First-principles data

HSE06@PBE run on zinc-blende CdTe (F-43m, #216), (110) surface, 9.1 Å thick layer finished: calculated Eg (direct) = 2.138 eV; vs measured: bulk CdTe (zinc blende, F-43m): band gap = 1.5 eV
HSE06@PBE run on beta-AlGaO3, (100) surface, 5.9 Å thick layer finished: calculated Eg (direct) = 5.033 eV; vs measured: AlGaO3 (alloy, R-3c): band gap = 6.45 eV (film, XPS energy-loss onset)
r2SCAN+D3(BJ) run on ordered In0.5Ga0.5Se (P-3m1, #164) finished: calculated Eg (direct) = 0.940 eV
HSE06@PBE run on GeSnO4 (P21/c), (001) surface, 7.7 Å film finished: calculated Eg (direct) = 2.799 eV
HSE06@PBE run on GaAl2PAs2 (Imm2, #44), (010) surface, 18.0 Å thick layer finished: calculated Eg (direct) = 2.299 eV
HSE06@PBE run on ordered GaSe0.5S0.5 (R3m, #160) finished: calculated Eg (direct) = 1.876 eV
HSE06@PBE run on ordered InSe0.5S0.5 (P3m1, #156) finished: calculated Eg (direct) = 1.158 eV
PBE0@PBE run on beta-Li5AlO4, (010) surface, 9.6 Å thick layer finished: calculated Eg (direct) = 5.363 eV